r2SCAN predicts that the (110) surface of Mg2AlSbN4 in Pmn21 has a surface energy of 1.6 J/m². r²SCAN+U predicts that CoMnV<sub>4</sub>O<sub>12</sub> in C2 has a density of 3.43 g/cc and an E<sub>hull</sub> (compound itself excluded from the hull) of -2 meV atom⁻¹. r2SCAN gives the Li<sub>3</sub>YS<sub>3</sub>(11-23) surface in R-3 a surface energy of 0.5 J/m². r2SCAN gives BaTa2O6 in Fm-3m a B<sub>0</sub> of 216 GPa. Boltzmann equation in the hybrid HSE06 predicts that LN-type zinc metastannate has a fractional contribution of the wave-like channel to κ<sub>ph</sub> at T = 300 K (BTE, HSE06 force constants) of 5.52 %, a lattice thermal conductivity anisotropy ratio κ<sub>max</sub>/κ<sub>min</sub> at 300 K (BTE, HSE06) of 1.13, a κ<sub>L</sub> along the lowest-κ<sub>L</sub> direction (HSE06, 300 K) of 7.37 W m⁻¹ K⁻¹, a mean frequency-normalised phonon linewidth at 300 K from HSE06 Boltzmann transport of 2.43 % and a direction-averaged lattice thermal conductivity κ<sub>lat</sub> at 300 K from the HSE06 phonon BTE of 7.69 W m⁻¹ K⁻¹. r²SCAN+rVV10 gives L10 MnGa in P4/mmm an atomic volume of 14 Å³ per atom. r2SCAN gives Nb<sub>4</sub>W<sub>2</sub>Mo<sub>3</sub> in P-3m1 a net magnetization of 0.0 Bohr magnetons per atom. HSE06 predicts that InGa<sub>2</sub>AlO<sub>6</sub> in C2/c has a net magnetization of 0.0 Bohr magnetons per atom. ensemble Monte Carlo (on r²SCAN's valleys corrected by HSE06, with an input set by hand) predicts that CaCd<sub>2</sub>P<sub>2</sub> in P-3m1 (bands: hse06, direction: fastest, kelvin: 600, field: 100, length: 50, height: 0.9) (remark: with an input chosen by hand) has an electron mobility parallel to the electric field at 600 K (Monte Carlo) of 320 cm²/(V s). r²SCAN+rVV10 gives the TaAl<sub>5</sub>(0001) surface in P6<sub>3</sub>22 a surface energy of 1.7 J/m². revTPSS predicts that CoGa<sub>3</sub> in P4<sub>2</sub>/mnm has a ΔH<sub>f</sub> of -0.3 eV/atom. Measurements on CoGa3 (P42/mnm) find a formation enthalpy of -117.6 kJ/mol (powder, 298 K, direct synthesis calorimetry). r2SCAN predicts that BaPdSn in Pnma has a ΔH<sub>f</sub> of -0.7 eV/atom.